First-principles data

According to r2SCAN+rVV10 with HSE06 band edges, KO(110) deposited on Si(100), fit 2 has a valence offset (film less substrate) of -1.91 eV and a conduction offset (film less substrate) of 1.21 eV. According to an optimally tuned hybrid (PBE-based, with a spin-orbit correction), potassium hexafluoroniobate [P4_2/mcm, no. 132] has a theoretical excess of the least direct gap over the band gap, by the optimally tuned hybrid of 0.01 eV. At the r2SCAN+rVV10 with HSE06 band edges level, YPO4(100) deposited on CaMg2N2(0001) shows a valence offset (film less substrate) of -3.36 eV and a conduction offset (film less substrate) of 1.21 eV. According to r2SCAN+rVV10 with HSE06 band edges, P21/m HfTe3(10-1) on I-42d AgAlTe2(101) (remark: this method failed a lab check: a barrier's change between two metals on one substrate) has an electron barrier of 1.49 eV and a hole barrier of 0.468 eV. At the r2SCAN+rVV10 with HSE06 band edges level, a Zr(0001)/SiO2(101) (I-42d) Schottky contact (remark: this method failed a lab check: a barrier's change between two metals on one substrate) shows an electron barrier of 2.78 eV and a hole barrier of 5.05 eV. According to r2SCAN+rVV10 with HSE06 band edges, monolayer Mo0.25W0.75Te2 stacked on monolayer In2Se3-oct (remark: unreliable, as it has next to no gap) has an electron barrier from the lower sheet into the upper of 1.49 eV. According to r2SCAN+rVV10 with HSE06 band edges, Pnma GeSe(100) on P63/mmc WSe2(0001) has a valence offset (film less substrate) of 0.295 eV and a conduction offset (film less substrate) of 0.212 eV. At the r²SCAN level, Fe3Co3Si2 (iron cobalt silicide) [R3m, no. 160] shows a magnetic moment of 1.38 μB per atom. In the lab, Fe1.5Co1.5Si (alloy, Fm-3m) shows a saturation moment per atom of 1.405 μB (1.8 K, SQUID magnetometry). According to r2SCAN+rVV10, CoGa3(001)/cubic TaN(100) has a work of separation of 2.31 J/m², a shortest distance across of 2.22 Å and a contact potential of 1.13 eV. At the HSE06 with spin–orbit coupling level, the junction between GaAs and AlAs grown on In0.3125Ga0.6875As(001) shows an electron barrier from the first layer into the second of 0.247 eV, a hole barrier from the first layer into the second of 0.597 eV, a theoretical first layer's gap of 0.954 eV and a theoretical second layer's gap of 1.80 eV. In the lab, the interface of GaAs with AlAs shows a conduction band offset of 0.29 eV (AlAs's edge is the higher, 300 K) and a valence band offset of 0.5 eV (in size, film, approximate value, MBE grown). According to r2SCAN+rVV10, Sb(0001) on Ga2O3(100) (β-gallia structure) has a spacing of 3.20 Å. At the r2SCAN+rVV10 level, P4/mmm Sr2Nb5O9(001) on Pm-3m FeCo(110) shows a work of separation of 1.84 J/m², a shortest distance across of 2.25 Å and a contact potential of -2.16 eV. At the r2SCAN+rVV10 level, Ag(111)/SiO2(001) (P4_32_12), fit 2 shows a shortest distance across of 2.22 Å. According to r2SCAN+rVV10 with HSE06 band edges, Er2O2Se(0001) deposited on CuGaSe2(101) (remark: 4f levels left out) has a valence offset (film less substrate) of -0.310 eV and a conduction offset (film less substrate) of 1.30 eV. According to r2SCAN+rVV10 with HSE06 band edges, P63/mmc C(0001) on R-3m AgScO2(0001) (remark: this method failed a lab check: a barrier's change between two metals on one substrate) has an electron barrier of 2.93 eV and a hole barrier of 0.588 eV. According to r2SCAN+rVV10, NdOCl(001)/BaO(100) has a work of separation of 0.331 J/m², a shortest distance across of 3.35 Å and an interface dipole of 0.253 eV.